{"compound": "Mg3MnTe4", "space_group": "I-42m", "method": "r²SCAN", "total magnetic moment per atom [Bohr magnetons per atom]": 0.00}
{"compound": "SnK₂As₂S₆", "space_group": "P3̄", "method": "HSE06", "calculated smallest direct band-gap energy Eg,dir [eV]": 2.24}
{"compound": "aluminum", "method": "r²SCAN", "cell volume per atom [Å³ per atom]": 15.8, "experiment": "volume 16.60 Å³/atom (diffraction)"}
{"compound": "InCd₂NaTe₄", "space_group": "I4̄2m", "method": "r2SCAN+rVV10", "elastic shear modulus [GPa]": 9, "Young's modulus of elasticity [GPa]": 24}
{"compound": "Ca2Cu6As5", "space_group": "I4/mmm", "method": "the RPA on formation and cohesion (on r2SCAN's orbitals)", "remark": "from grey As", "ΔEf^RPA [eV/atom]": -0.416}
{"compound": "(103)-oriented defect chalcopyrite mercury gallium selenide surface", "method": "r2SCAN+rVV10", "surface formation energy [J/m2]": 0.59}
{"compound": "potassium arsenide", "space_group": "P6₃/mmc", "method": "r2SCAN+rVV10", "elastic shear modulus [GPa]": 8, "Young's modulus of elasticity [GPa]": 20}
{"compound": "Ni3Rh13", "space_group": "Amm2", "method": "r²SCAN", "formation energy from the elements [eV/atom]": 0.05}